First-principles data

- MnNi2Al [P4/mmm]: PET-OMat-S (machine-learned potential) (remark: without LO-TO splitting) maximum zone-center phonon frequency (no LO-TO splitting) 327 cm⁻¹
- Al2PtBa [Cmcm, #63]: PET-OMat-S (machine-learned potential) (remark: without LO-TO splitting) maximum zone-center phonon frequency (no LO-TO splitting) 319 cm⁻¹
- ScYCs2S4 [P-3m1, #164]: DFT (PBEsol) (remark: without LO-TO splitting) maximum zone-center phonon frequency (no LO-TO splitting) 329 cm⁻¹
- cesium hexafluorogermanate (Cs2GeF6) [Fm-3m, #225]: DFT (r2SCAN) (remark: without LO-TO splitting) maximum zone-center phonon frequency (no LO-TO splitting) 599 cm⁻¹ [expt.: highest zone-centre phonon = 614 cm⁻¹ (powder, Raman)]
- NbTaInC [P-3m1]: hybrid DFT (HSE06) (remark: without LO-TO splitting) maximum zone-center phonon frequency (no LO-TO splitting) 680 cm⁻¹
- Nb3WAl2C2 [P3m1]: PET-OMat-S (machine-learned potential) (remark: without LO-TO splitting) maximum zone-center phonon frequency (no LO-TO splitting) 627 cm⁻¹
- CuIrO4 [I41md, #109]: DFT (PBEsol) (remark: without LO-TO splitting) maximum zone-center phonon frequency (no LO-TO splitting) 767 cm⁻¹
- plutonium monosilicide (PuSi) [Pm-3m, #221]: GAM (remark: without LO-TO splitting) maximum zone-center phonon frequency (no LO-TO splitting) 284 cm⁻¹
- WScN3 [R3c, #161]: PET-OMat-S (machine-learned potential) (remark: without LO-TO splitting) maximum zone-center phonon frequency (no LO-TO splitting) 927 cm⁻¹
- Ta2Li2SeO3 [P3m1, #156]: MACE-MPA-0 (machine-learned potential) (remark: without LO-TO splitting) maximum zone-center phonon frequency (no LO-TO splitting) 541 cm⁻¹
- AlHgCsF6 [P312, #149]: PET-MAD-S 1.6 (machine-learned potential) (remark: without LO-TO splitting) maximum zone-center phonon frequency (no LO-TO splitting) 554 cm⁻¹
- cesium hexafluoroplatinate(IV) (Cs2PtF6) [P-3m1, #164]: DFT (PBEsol) (remark: without LO-TO splitting) maximum zone-center phonon frequency (no LO-TO splitting) 572 cm⁻¹ [expt.: highest zone-centre phonon = 590.7 cm⁻¹ (low-temperature Raman)]
- C5H7N11O6 [P-1], at 1 GPa: rVV10 (remark: without LO-TO splitting) maximum zone-center phonon frequency (no LO-TO splitting) 3401 cm⁻¹
- Ta8Si [I4/mmm, #139]: DFT (PBEsol) (remark: without LO-TO splitting) maximum zone-center phonon frequency (no LO-TO splitting) 305 cm⁻¹
- PtNb8 [Fmmm, #69]: DFT (PBEsol) (remark: without LO-TO splitting) maximum zone-center phonon frequency (no LO-TO splitting) 228 cm⁻¹
- Fe2PdCo2 [C2/m, #12]: EAM (force field) (remark: without LO-TO splitting) maximum zone-center phonon frequency (no LO-TO splitting) 306 cm⁻¹
- Sn3ZrS7Se [R3m, #160]: MACE-MPA-0 (machine-learned potential) (remark: without LO-TO splitting) maximum zone-center phonon frequency (no LO-TO splitting) 314 cm⁻¹
- InCuLi2 [F-43m, #216]: DFT (PBEsol) (remark: without LO-TO splitting) maximum zone-center phonon frequency (no LO-TO splitting) 398 cm⁻¹
- Bi2InCo2 [P21/m, #11]: PET-OMat-S (machine-learned potential) (remark: without LO-TO splitting) maximum zone-center phonon frequency (no LO-TO splitting) 203 cm⁻¹
- MgZn4S4Se [Imm2]: DFT (PBEsol) (remark: without LO-TO splitting) maximum zone-center phonon frequency (no LO-TO splitting) 396 cm⁻¹
- Zn2CaO3 [Immm, #71]: SevenNet-0 (machine-learned potential) (remark: without LO-TO splitting) maximum zone-center phonon frequency (no LO-TO splitting) 592 cm⁻¹
- In6O3N2 [C2/m, #12]: DFT (PBEsol) (remark: without LO-TO splitting) maximum zone-center phonon frequency (no LO-TO splitting) 441 cm⁻¹
- InAu2 [P63/mmc, #194]: SevenNet-l3i5 (machine-learned potential) (remark: without LO-TO splitting) maximum zone-center phonon frequency (no LO-TO splitting) 134 cm⁻¹
- Ga2Nb5TiC2 [Amm2, #38]: MACE-MPA-0 (machine-learned potential) (remark: without LO-TO splitting) maximum zone-center phonon frequency (no LO-TO splitting) 486 cm⁻¹